{"formula": "ordered AlP₀.₅As₀.₅", "sg": "P3m1, #156", "xc": "GFN1-xTB (tight binding)", "volume per atom [A^3/atom]": 21.4}
{"formula": "ScCu2GaO4", "sg": "P-3m1", "case": "at 12 GPa", "xc": "GW (G0W0@PBE)", "computed minimum direct band gap [eV]": 3.331}
{"formula": "ordered Mg₂Ge₀.₅Si₀.₅O₄", "sg": "P3m1, #156", "case": "+1.5% biaxial strain in the (0001) plane", "xc": "DFT-LDA", "computed energy gap [eV]": 3.84}
{"formula": "SnO₂", "sg": "P6₂22, #180", "measured": "SnO2 (tetragonal, P42/mnm): band gap 3.6 eV", "xc": "HSE06 hybrid DFT", "computed minimum direct band gap [eV]": 3.742}
{"formula": "Na₂MnCl₄", "sg": "Pbam, #55", "case": "spins alternating (010) planes", "xc": "DFT (PBE)", "computed minimum direct band gap [eV]": 2.184}
{"formula": "Ga5AlAs6", "sg": "C222", "xc": "GFN1-xTB (tight binding)", "lowest zone-centre optic mode frequency (negative when imaginary) [cm⁻¹]": 58.71}
{"formula": "2H-GaP", "measured": "GaP (P63mc): a = 3.842, c = 6.335 Å (nanostructure, synchrotron X-ray diffraction); GaP (zinc blende, F-43m): density 4.138 g/cm³", "xc": "DFT (PBEsol)", "density ρ [g/cm³]": 4.163, "average distance from each atom to its closest neighbor [Å]": 2.352, "unit cell dimension a [Å]": 3.832, "cell parameter along the c axis [Å]": 6.316, "⟨d⟩ from the Ga site to its 4 NNs [Å]": 2.354}
{"formula": "VSnSe₄", "sg": "P-3m1, #164", "case": "+3.6% shear strain between [1-100] and [0001]", "xc": "LDA (VWN)", "electronic DOS in a window of about ±0.2 eV centered on the Fermi energy [states/eV per atom]": 0.463, "spin polarization P close to the Fermi level [%]": 63.42, "max. atomic spin moment m_s [μB]": 1.178}